Simulation summary

## ordered BeZn<sub>0.75</sub>Cd<sub>0.25</sub>Se<sub>2</sub> [P1]
DFT (PBEsol) results
frequency of the highest optical mode at Γ in the computed cell: 521.9 cm⁻¹
enthalpy of mixing ΔH<sub>mix</sub> from the Pna21 end members BeZnSe<sub>2</sub> and BeCdSe<sub>2</sub>: 5.578 meV per atom
harmonic average of the effective mass of holes over crystal directions: 0.375 mₑ

## KAgAlF<sub>6</sub> [C2]
SOGGA results
theoretical bandgap energy: 0.00 eV

## Rb<sub>3</sub>K<sub>2</sub>AgO<sub>2</sub>Te [P-4m2]
AM05 results
remark: doubtful
harmonic average of the effective mass of holes over crystal directions: 2.014 mₑ

## Pb<sub>2</sub>MgSnS<sub>4</sub> [Pmm2]
PET-MAD-S 1.6 (machine-learned potential) results
lowest zone-center optical phonon frequency (negative if imaginary): -94.84 cm⁻¹

## Li<sub>2</sub>ThGeSeS<sub>3</sub> [Pm]
PET-MAD-S 1.6 (machine-learned potential) results
remark: doubtful: the cell and its end members may not have kept one structure
enthalpy of mixing ΔH<sub>mix</sub> from the P2/m end members Li<sub>2</sub>ThGeSe<sub>4</sub> and Li<sub>2</sub>ThGeS<sub>4</sub>: 11.23 meV per atom

## skippenite (Bi<sub>2</sub>Se<sub>2</sub>Te), +1.5% biaxial (0001) strain at constant perpendicular cell length
mBJ results
theoretical bandgap energy: 1.11 eV
lab value: unstrained Bi2Se2Te (alloy, R-3m): band gap 0.25 eV (ARPES at 10-80 K)

## VTa [P4/nmm], using the VW cell parameters
hybrid DFT (HSE06) results
theoretical bandgap energy: 0.00 eV

## KNaLiAlH6 [F-43m]
r2SCAN+D3(BJ)-ATM results
static ε<sub>r</sub>: 11.0

## IrCo<sub>4</sub> [I4/m]
DFT (PBEsol) results
lowest zone-center optical phonon frequency (negative if imaginary): 157.8 cm⁻¹

## AlAs, -2% isotropic strain within the (111) plane
DFT (r2SCAN) results
lowest zone-center optical phonon frequency (negative if imaginary): 366.0 cm⁻¹
mean high-frequency relative permittivity: 8.124
long-wavelength index of refraction (isotropic average): 2.850
birefringence (n<sub>e</sub> − n<sub>o</sub>): 0.041
lab value: unstrained AlAs (F-43m): electronic permittivity 8.5, refractive index 3.2 (300 K)

## Sr<sub>2</sub>PdPtSb<sub>2</sub> [Pc]
r2SCAN+D3(BJ)-ATM results
density of states within about 0.4 eV of the Fermi energy: 0.398 states/eV per atom

## Nb<sub>6</sub>IrSn [Pm-3]
PET-MAD-S 1.6 (machine-learned potential) results
longitudinal sound velocity v<sub>l</sub> (polycrystalline): 4.800 km s⁻¹
transverse sound velocity v<sub>t</sub> of the polycrystalline aggregate: 2.445 km s⁻¹
Debye temperature (elastic): 311.5 K

## PbAl<sub>4</sub>Sb<sub>4</sub>S [R3m]
TASK results
theoretical direct gap E<sub>g</sub>,dir: 1.808 eV

## MgZrTa [Cmme]
DFT (PBEsol) results
bulk elastic modulus: 87 GPa

## HgZn3Se2Te2 [R3m], +2% uniaxial strain along [1-100]
DFT (r2SCAN) results
remark: without LO-TO splitting
highest phonon wavenumber at q = 0 (without LO–TO splitting): 219 cm⁻¹

## BaSrZnMoO<sub>6</sub> [F-43m]
LDA+U results
mean atomic volume: 12.4 Å^3/atom

## CuTi<sub>2</sub>SbP<sub>2</sub> [Pmm2]
DFT (r2SCAN) results
mean atomic volume: 16.1 Å^3/atom

## LuBiO<sub>2</sub>S [P3m1]
PET-OMAD-S (machine-learned potential) results
shear modulus (VRH average): 58.72 GPa
Young's modulus (Voigt–Reuss–Hill average): 147.4 GPa
elastic constant C<sub>11</sub>: 175.6 GPa
elastic constant C<sub>12</sub>: 59.27 GPa
elastic constant C<sub>13</sub>: 63.02 GPa
elastic constant C<sub>33</sub>: 182.6 GPa

## YAlSi<sub>2</sub>O<sub>7</sub> [C2]
PBE0 results
theoretical bandgap energy: 7.48 eV

## YPtAuAg [I-4m2]
DFT (r2SCAN) results
formation enthalpy: -0.69 eV atom⁻¹

## ZrAuAl [P63/mmc], -1.5% uniaxial strain along [11-20]
BEEF-vdW results
density of states within about 0.2 eV of the Fermi energy: 0.920 states/eV per atom
strain-induced change in total energy: 2.261 meV per atom
uniaxial stress (tension positive): -2.001 GPa

## YAgS2 [P2/m]
DFT (r2SCAN) results
density ρ: 4.635 g/cc
mean nearest-neighbour (NN) spacing: 2.571 angstrom
cell parameter a: 6.671 angstrom
b-axis lattice constant: 4.029 angstrom
lattice parameter c: 6.958 angstrom
conventional unit cell angle β: 91.57 degrees

## Hf<sub>2</sub>ZrWN<sub>4</sub> [P3m1]
DFT (r2SCAN) results
phonon contribution to the basal-plane electrical resistivity at 300 K: 61.40 μΩ·cm
phonon resistivity ρ<sub>ph</sub> parallel to c at T = 300 K: 73.06 μΩ·cm
e-ph coupling constant: 0.395
mean free path of electrons at 300 K: 5.570 nm

## ordered Mg<sub>0.5</sub>Hg<sub>0.5</sub>SiP<sub>2</sub> [I-4]
PET-OMAD-S (machine-learned potential) results
mean atomic volume: 20.8 Å^3/atom

## InP [P4<sub>2</sub>/mnm]
Vashishta (force field) results
E − E<sub>ZB</sub>: 88.32 meV per atom

## ordered Ga<sub>0.2</sub>Al<sub>0.8</sub>N [I4/m]
SevenNet-l3i5 (machine-learned potential) results
mean atomic volume: 8.7 Å^3/atom

## HfTiSe2Te2 [P3m1], +1% biaxial strain in the (0001) plane
DFT (LDA) results
mean atomic volume: 24.3 Å^3/atom

## YRhBC [P4/nmm]
hybrid DFT (HSE06) results
density of states within about 0.2 eV of the Fermi energy: 0.299 states/eV per atom
shear modulus (VRH average): 69.21 GPa
Young's modulus (Voigt–Reuss–Hill average): 184.0 GPa
elastic constant C<sub>11</sub>: 256.4 GPa
elastic constant C<sub>12</sub>: 136.5 GPa
elastic constant C<sub>13</sub>: 129.6 GPa

## ordered Ta<sub>2.5</sub>Nb<sub>0.5</sub>N<sub>5</sub> [Amm2]
hybrid DFT (HSE06) results
mean atomic volume: 12.7 Å^3/atom

## BeCdSn2SbAs3 [Cm]
SevenNet-0 (machine-learned potential) results
mean atomic volume: 27.4 Å^3/atom

## Rb2PdOSe [Imm2]
DFT (r2SCAN) results
mean atomic volume: 24.1 Å^3/atom

## LiAlSn2O6 [R3]
DFT (r2SCAN) results
mean atomic volume: 10.6 Å^3/atom